{"formula": "Al2GeSiO7", "sg": "#8", "case": "(010) face, 11.8 Å film", "xc": "PBE0@PBE", "ionization potential (IP) [eV]": 8.82}
{"formula": "ordered Cd0.5Hg0.5S", "sg": "#29", "case": "(100) face, 7.2 Å film", "xc": "DFT (LDA)", "ionization potential (IP) [eV]": 6.11}
{"formula": "Al3N2As", "sg": "#44", "case": "(100) face, 4.9 Å film", "xc": "DFT-PBE", "ionization potential (IP) [eV]": 5.09}
{"formula": "MgScSe2I", "sg": "#119", "case": "(100) face, 6.4 Å film", "xc": "DFT-PBEsol", "ionization potential (IP) [eV]": 4.92}
{"formula": "Sr2Ca2SiGe", "sg": "Pmn21", "case": "(100) surface, 7.4 Å film", "xc": "DFT-PBEsol", "ionization potential (IP) [eV]": 3.04}
{"formula": "BiSb3Se4Te2", "sg": "#6", "case": "atomically thin sheet, 2 layers", "xc": "DFT-HSE06", "ionization potential (IP) [eV]": 5.43}
{"formula": "ZnTe", "case": "(110) face, 10.9 Å film", "xc": "DFT-PBE", "ionization potential (IP) [eV]": 5.19, "measured": "ionisation energy 5.75 eV ((110) face)"}
{"formula": "AlBN2", "case": "(11-20) thin film, about 8 Å thick ({110} on the underlying cubic axes), with As for the outermost Al", "xc": "PBEsol0", "ionization potential (IP) [eV]": 7.16}
{"formula": "SnSi2", "sg": "Imm2", "case": "(010) surface, 6.1 Å film, hydrogen-capped", "xc": "DFT-PBEsol", "ionization potential (IP) [eV]": 4.78}
{"formula": "CdSe", "case": "(110) thin film, about 8 Å thick, with S for the outermost Se", "xc": "DFT-r2SCAN", "ionization potential (IP) [eV]": 5.43}
{"formula": "In3AlGaP5", "sg": "#8", "case": "(010) face, 8.1 Å film", "xc": "HSE06@PBE", "ionization potential (IP) [eV]": 5.79}
{"formula": "SnSe2", "case": "atomically thin sheet", "xc": "BLYP", "ionization potential (IP) [eV]": 6.03}